Simulation summary

Formula	Symmetry	Case	lab value	Functional	Remark	Result
orthorhombic MnAlGe	#59	magnetic moments in a 90° spiral	MnAlGe (P4/nmm): band gap = 0 eV (metallic, no gap)	HISS	-	calculated VBM–CBM gap 0.00 eV
C15b Laves phase MgCu₄Sn	-	-	-	DFT-r2SCAN	-	electronic density of states near the Fermi level (within about 0.2 eV) 0.140 states/eV per atom
hexagonal Mn₄HgGaC₂	#187	without spin polarization	-	RPA@PBEsol	doubtful: it includes the strain energy of another functional's geometry	energy difference ΔE with respect to the ferromagnetically initialised state 233.3 meV per Mn atom
monoclinic Li₂GeTe₃	#8	Cm ordering	-	PBEsol+D3(BJ)	-	average electron effective mass 0.18 m₀
trigonal SrRuFeO₆	#162	-	-	MACE-MPA-0 (machine-learned potential)	not the ground state	average volume per atom 14.0 A^3/atom
trigonal Ta₂Cr₃C₂N₃	#156	-	-	MACE-MPA-0 (machine-learned potential)	without LO-TO splitting	highest Γ-point phonon frequency 473 1/cm
rhombohedral ThBi	#166	uniaxial [0001] strain of -2%	-	DFT (LDA)	-	calculated VBM–CBM gap 0.00 eV
trigonal MoCl₆	#162	-	-	GW (G₀W₀@r2SCAN)	-	calculated minimum direct band gap 2.737 eV
cubic SrCrF₆	#225	-	SrCrF6 (R-3m): volume = 12.52 Å³/atom (diffraction)	DFT-r2SCAN	-	average volume per atom 18.9 A^3/atom
tetragonal Au₉AgIn₂	#139	I4/mmm-type order, 67% pairs of dissimilar atoms	-	SevenNet-0 (machine-learned potential)	-	transverse wave speed cT in a polycrystalline solid 0.490 km/s; θD from the mean sound velocity 62.86 K
hexagonal CsSrCO₃F	#187	(112̄0) biaxial strain, ε = -2%	-	HSE06+BSE	-	binding energy of the lowest Q = 0 exciton 1.926 eV; refractive index n at 589 nm with electron-hole interaction 1.700
cubic InNiSb	#216	-	-	HSE12s	-	electronic density of states near the Fermi level (within about 0.2 eV) 0.265 states/eV per atom; average Fermi velocity 9.385 10⁵ m/s
tetragonal Sc₂VAsO₈	#82	uniaxial [001] strain of +1%	-	DSH	-	calculated minimum direct band gap 5.470 eV
monoclinic Bi₂Sb₂Se₃Te₃	#10	-	-	r2SCAN+D3(BJ)	-	lattice parameter along the a axis 7.250 Å; unit-cell parameter b 4.209 Å; lattice parameter c 10.36 Å; volumetric mass density 6.890 g/cc; mean nearest-neighbor separation 2.914 Å; β (conventional cell) 102.5 deg
monoclinic Pt₂Sn₃	#11	-	Pt2Sn3 (P63/mmc): volume = 21.08 Å³/atom (diffraction)	CHGNet 0.3.0 (machine-learned potential)	-	average volume per atom 23.3 A^3/atom
rhombohedral Hf₂Zr₅C₃N₄	#160	P = 8 GPa	-	DFT-PBEsol	-	average volume per atom 11.7 A^3/atom
monoclinic Ag₂HgPbS₂Te₂	#5	uniaxial [010] strain of -1%	-	MACE-MPA-0 (machine-learned potential)	-	total energy per atom referenced to zero strain 0.133 meV per atom; uniaxial tensile stress (negative in compression) -0.139 GPa
trigonal CaBi₂O₆	#162	-	-	DFT-HSE06	-	calculated minimum direct band gap 2.747 eV
Ni2SiO4	Fd-3m	-0.5% uniaxial strain along [111]	-	DFT-PBEsol	doubtful	harmonic average of the effective mass of holes over crystal directions 1.456 m₀
GaAlBP3	Cm	-	-	PET-OMAD-S (machine-learned potential)	-	formation energy -0.34 eV per atom
TaAl2	Fddd	-	-	DFT-HSE06	-	calculated VBM–CBM gap 0.00 eV
CsCl-type CoSi	Pm-3m	-1.5% biaxial strain in the (001) plane	-	r2SCAN+rVV10	doubtful	total energy per atom referenced to zero strain 5.056 meV per atom
tetragonal La₂Ir₄GeSi₃	#115	-	-	DFT-PBEsol	-	formation energy -0.98 eV per atom
tetragonal SnS₂	#137	-	SnS2 (berndtite, P-3m1): band gap = 2.1 eV	HSE06+D3(BJ)	-	calculated VBM–CBM gap 2.17 eV
rhombohedral Rb₂K₂ZnP₂	#166	-	-	DFT-HSE06	-	calculated minimum direct band gap 1.647 eV
orthorhombic Ta₅Mn	#65	-	-	DFT-PBEsol	-	electronic density of states near the Fermi level (within about 0.2 eV) 0.994 states/eV per atom
monoclinic B₈N₂AsP₃Sb₂	#5	-	-	SevenNet-0 (machine-learned potential)	-	formation energy 0.02 eV per atom
orthorhombic LuFeGe₂	#63	-	-	DFT-HSE06	-	average volume per atom 17.2 A^3/atom
rhombohedral PtNi₂Sn₄	#166	-	-	SevenNet-l3i5 (machine-learned potential)	-	shear modulus (VRH average) 27.44 GPa; Hill-averaged Young's modulus 75.39 GPa; elastic stiffness coefficient c11 132.6 GPa; elastic stiffness coefficient c12 85.37 GPa; elastic stiffness coefficient c13 79.41 GPa; elastic stiffness coefficient c33 142.9 GPa
Nb2W7	P-3m1	-	-	DFT-PBEsol	-	formation energy -0.06 eV per atom
monoclinic Sb₄S₂TeSeCl₄	#8	-	-	GLLB-SC	-	average electron effective mass 0.55 m₀
tetragonal YMnNiGe₂	#119	-	-	GAM	doubtful	average volume per atom 17.2 A^3/atom